rocksalt sodium iodide by PET-OMAD, harmonic, on a structure that the potential relaxed and DFT didn't -> TO phonon wavenumber at the Brillouin zone centre 114 cm⁻¹ [observed: zone-centre TO phonon = 117 cm⁻¹ (infrared reflectivity oscillator fit)]
δ-yttrium sesquisulfide (P21/m, No. 11) by optB86b-vdW -> cell parameter a 10.152 Å, b 4.002 Å, lattice constant c 17.536 Å, β 98.66 degrees
Sr2ZnSn2OS6 (P-421m, No. 113) by LDA -> formation energy from the elements -1.3 eV/atom
DyVO4 (I41/amd) by HSEsol -> B0 152 GPa [observed: bulk modulus = 118 GPa (powder, high-pressure X-ray diffraction in boron nitride)]
CsCl-type caesium iodide by PBE+D3 -> speed of sound for longitudinal waves 2.21 km s⁻¹, transverse sound velocity vt 1.29 km s⁻¹, Debye temperature (ΘD) 117 K [observed: longitudinal speed of sound = 2.212 km/s (CsCl structure, polycrystal, derived from elastic constants and density, VRH average), transverse speed of sound = 1.267 km/s (CsCl structure, polycrystal, derived from elastic constants and density, VRH average), Debye temperature = 128 K (CsCl structure, calorimetric, near 0 K, low-temperature specific heat)]
chalcopyrite copper indium selenide by r2SCANh -> calculated direct gap Eg^dir 0.70 eV [observed: band gap = 1.02 eV (chalcopyrite, 300 K)]
Eu3Sb4S9 (Pnma, No. 62), r²SCAN-relaxed geometry by HSE06 -> calculated bandgap 0.5 eV
LaCu2 (P6/mmm, No. 191) by PBE -> formation energy from the elements -0.2 eV/atom